Ca1 N16 Tb3 Y12 (No. 229) (pH: 7) was studied in a Pourbaix diagram (r²SCAN, with tabulated energies of ions and oxides), where its Gibbs free energy relative to the stable Pourbaix phases at 0 V and pH 7 equals 1.83 eV per atom, its mole fraction of constituent elements other than O and H leached or evolved as gas at 0 V, pH 7 equals 100 % and its PBR based on oxygen-containing solid products (pH 7, 0 V) equals 0.0.
Within a Pourbaix diagram (r²SCAN, with tabulated energies of ions and oxides), Sc3Mg12Si (P21/m) (pH: 7) is found to have a Gibbs free energy relative to the stable Pourbaix phases at 0 V and pH 7 of 4.42 eV per atom, a mole fraction of constituent elements other than O and H leached or evolved as gas at 0 V, pH 7 of 75 % and a PBR based on oxygen-containing solid products (pH 7, 0 V) of 0.3.
Cs5 Ge3 (No. 5) (pH: 7) was studied in a Pourbaix diagram (r²SCAN, with tabulated energies of ions and oxides), where its Gibbs free energy relative to the stable Pourbaix phases at 0 V and pH 7 equals 1.84 eV per atom, its mole fraction of constituent elements other than O and H leached or evolved as gas at 0 V, pH 7 equals 100 % and its PBR based on oxygen-containing solid products (pH 7, 0 V) equals 0.0.
Within a Pourbaix diagram (r²SCAN, with tabulated energies of ions and oxides), diniobium pentoxide (No. 62) (pH: 7) is found to have a Gibbs free energy relative to the stable Pourbaix phases at 0 V and pH 7 of 0.03 eV per atom, a mole fraction of constituent elements other than O and H leached or evolved as gas at 0 V, pH 7 of 0.00 % and a PBR based on oxygen-containing solid products (pH 7, 0 V) of 1.0.